Calculated properties

DFT (PBEsol) gives NbW2C in Cmcm, #63 an average DOS within approximately ±0.2 eV of the Fermi level of 0.573 states/eV per atom, a G_VRH of 121.8 GPa, an isotropic Young's modulus in the Voigt–Reuss–Hill (VRH) scheme of 322.8 GPa, a Hill-averaged Poisson ratio of 0.325, a vL (polycrystal) of 5.628 km s⁻¹ and a polycrystalline shear wave velocity of 2.863 km s⁻¹.
hybrid DFT (HSE06) predicts that TiMnGa in I4mm, #107 has a calculated bandgap of 0.31 eV.
PET-OMat-S (machine-learned potential) predicts that Ba4In3Ga3Si2 in Imm2, #44 (remark: doubtful: the cell and its end members may not have kept one structure) has an energy of mixing ΔE_mix (reference states: Ba2Ga3Si and Ba2In3Si, both in space group P-6m2) of 13.99 meV per atom.
DFT (PBEsol) gives V4InSnC2 in P-6m2, #187 an average DOS within approximately ±0.2 eV of the Fermi level of 0.714 states/eV per atom, a G_VRH of 101.7 GPa, an isotropic Young's modulus in the Voigt–Reuss–Hill (VRH) scheme of 254.5 GPa, a C11 of 299.2 GPa, a C12 of 94.20 GPa and a C13 of 114.2 GPa.
hybrid DFT (HSE06) predicts that SrNiZnAl2 in I4mm, #107 (same cell size and shape as SrPtZnAl2) has a lowest zone-center optical phonon frequency (negative if imaginary) of 103.2 1/cm.
DFT (r2SCAN) predicts that SrZnGaGe2 in I-4m2, #119 has a mean atomic volume of 21.2 Å^3/atom.
PBEsol+DMFT predicts that Ba2CoGa in R3m, #160 (+1% uniaxial deformation along [11-20], cell otherwise fixed) has a calculated bandgap of 0.00 eV.
DFT (PBEsol) gives Sc3Co2Ga in P4/mmm, #123 (remark: doubtful) a spin polarisation near the Fermi level of 27.23 %.
DFT-LDA gives hexagonal diamond Si in P63/mmc a calculated bandgap of 0.28 eV. Measurements on it find a band gap of 1.2 eV (4-layer polytype, optical transmission).
DFT (PBEsol) predicts that In2Al2PSbAs2 in Pm, #6 has a vL (polycrystal) of 4.700 km s⁻¹, a polycrystalline shear wave velocity of 2.578 km s⁻¹ and a Debye temperature (elastic) of 288.3 K.
SCAN gives W2IrPt in Cmmm, #65 (remark: doubtful: it includes the strain energy of another functional's geometry) an E_form of -0.30 eV per atom.
mBEEF predicts that Li2MgSnTe4 in P2/m, #10 has an average DOS within approximately ±0.2 eV of the Fermi level of 0.345 states/eV per atom.